- barium triselenide in P-42_1m, No. 113, +3% [100] uniaxial strain: GW (G0W0 from PBE) computed electronic band gap 1.74 eV [experiment: unstrained BaSe3 (P-421m): band gap = 1.6 eV (powder, optical absorption edge)]
- ScIn2AlO6 in R3, No. 146: DFT-r2SCAN cell volume per atom 11.3 Å^3/atom
- In5GaP2Sb4 in Cm, No. 8, +2% biaxial strain parallel to (001): DFT-PBE strain-induced change in total energy 6.707 meV atom⁻¹, avg. in-plane stress (+ = tension) 1.672 GPa
- Ti2RuNiSi2 in R-3m, No. 166: PET-OMat-S (machine-learned potential) Voigt–Reuss–Hill shear modulus 42.13 GPa, Young's modulus (Voigt–Reuss–Hill average) 115.1 GPa, stiffness matrix element C11 183.8 GPa, stiffness matrix element C12 132.4 GPa, stiffness matrix element C13 109.7 GPa, stiffness matrix element C33 214.2 GPa
- platinum monosilicide in P6_3mc, No. 186: DFT-PBE (remark: doubtful: it includes the strain energy of another functional's geometry) energy relative to the Pnma phase 273.1 meV atom⁻¹
- GeSi2 in Cm, No. 8, +0.8% [010] uniaxial strain: GFN1-xTB (tight binding) cell volume per atom 24.5 Å^3/atom
- Fe3SiO5 in Pmn21: DFT-r2SCAN maximum spin magnetic moment on a single atom 3.620 μ_B
- W4BSe in I-4m2: PET-MAD-S 1.6 (machine-learned potential) min. optical phonon freq. at Γ (imag. as negative) -109.5 cm⁻¹
- Ca2Mg4SbBi3 in P3m1, No. 156, keeping the Ca2Mg4AsBi3 lattice: DFT-r2SCAN average nearest-neighbor distance ⟨dNN⟩ 2.934 angstrom, avg. NN distance at the Sb site (7 neighbors) 3.014 angstrom
- InGa5N5Sb in P3m1, No. 156: MACE-MPA-0 (machine-learned potential) ΔEf -0.23 eV atom⁻¹
- ordered Ge0.8Sn0.2 in I-4m2, No. 119: DFT-PBEsol (remark: doubtful) near-Fermi-level density of states (DOS, window half-width ≈ 0.2 eV) 0.074 states/eV per atom
- Sr4Bi3 in I-43d, +1.2% shear strain between [110] and [001]: PET-OMAD-S (machine-learned potential) strain-induced change in total energy 0.179 meV atom⁻¹, shear stress τ 0.134 GPa
- tungstia in P4/nmm, No. 129: WC cell volume per atom 14.0 Å^3/atom [experiment: volume = 13.83 Å³/atom (diffraction)]
- Mn3O4 in Fdd2: PET-OMat-S (machine-learned potential) (remark: doubtful) cell volume per atom 12.0 Å^3/atom [experiment: Mn3O4 (I41/amd): volume = 11.25 Å³/atom (295 K, diffraction)]
- germanium disulphide, two-dimensional (2D) nanosheet, -1.5% in-plane uniaxial strain perpendicular to the shortest lattice vector: DFT-PBEsol IP 5.44 eV
- CoNi3Si4 in Pm, No. 6, keeping the CoNi3Ge4 lattice: DFT-PBEsol average nearest-neighbor distance ⟨dNN⟩ 2.317 angstrom, mean first-shell distance at the Si site 2.449 angstrom
- wurtzite BAs in P63mc, -2% biaxial strain in the (0001) plane: WC cell volume per atom 13.1 Å^3/atom [experiment: unstrained BAs (F-43m): volume = 13.63 Å³/atom (diffraction)]
- ordered In0.5Al0.5Sb in P-4m2, No. 115: DFT (LDA) incompressibility 53 GPa
- karrooite (magnesium dititanate), +2% biaxial strain parallel to (100): DFT-PBE (remark: doubtful) electron effective mass 1.87 m0
- Li2PdAu in Fm-3m: PET-MAD-S 1.6 (machine-learned potential) min. optical phonon freq. at Γ (imag. as negative) 117.6 cm⁻¹
- MgZn2O3 in P3m1, No. 156, +1.5% biaxial strain in (0001), no Poisson relaxation: SCAN computed direct band gap 1.587 eV [experiment: MgZn2O3 (alloy, P63mc): band gap = 3.99 eV (film, optical transmission)]
- Nb4CN3 in Cm, No. 8: MACE-MPA-0 (machine-learned potential) transverse wave speed cT in a polycrystalline solid 4.147 km s⁻¹, θD from the mean sound velocity 620.7 K
- Sr2HfSnO6 in P4/mmm, No. 123, at p = 3 GPa: HSE06@PBE computed direct band gap 4.663 eV
- ordered Sn0.5Ge0.5 in P3m1, No. 156: DFT-r2SCAN incompressibility 52 GPa